Computed values

## RaSrGa<sub>4</sub>O<sub>8</sub> (No. 44)
r2SCAN results
V/N: 14.9 A^3/atom

## Zr<sub>6</sub>ZnIn (No. 123)
r2SCAN results
V/N: 21.4 A^3/atom

## Zr3Ir2Zn (P4/mmm)
r2SCAN results
V/N: 18.0 A^3/atom

## Sc<sub>6</sub>C<sub>2</sub>O<sub>2</sub>N (No. 12)
r2SCAN results
V/N: 13.0 A^3/atom

## primitive tetragonal YRh<sub>4</sub>B<sub>4</sub>
r2SCAN results
V/N: 11.6 A^3/atom
observed: volume 11.59 Å³/atom (diffraction)

## Co<sub>2</sub>Ir (No. 8)
r2SCAN results
V/N: 12.2 A^3/atom

## HoAu2In (Fm-3m)
r2SCAN results
V/N: 20.6 A^3/atom
observed: volume 20.27 Å³/atom (diffraction)

## Cs<sub>3</sub>As<sub>2</sub>Br<sub>9</sub> (No. 164)
r2SCAN+rVV10 results
V/N: 33.7 A^3/atom

## Ru<sub>2</sub>Rh (No. 12)
r2SCAN results
V/N: 13.6 A^3/atom

## Sr<sub>2</sub>LuFeO<sub>6</sub> (No. 225)
r2SCAN+U results
V/N: 12.6 A^3/atom

## C<sub>16</sub>H<sub>13</sub>IN<sub>2</sub>S (No. 2)
r2SCAN+rVV10 results
V/N: 11.1 A^3/atom

## Mg<sub>2</sub>GaTaN<sub>4</sub> (No. 31)
r2SCAN results
V/N: 12.6 A^3/atom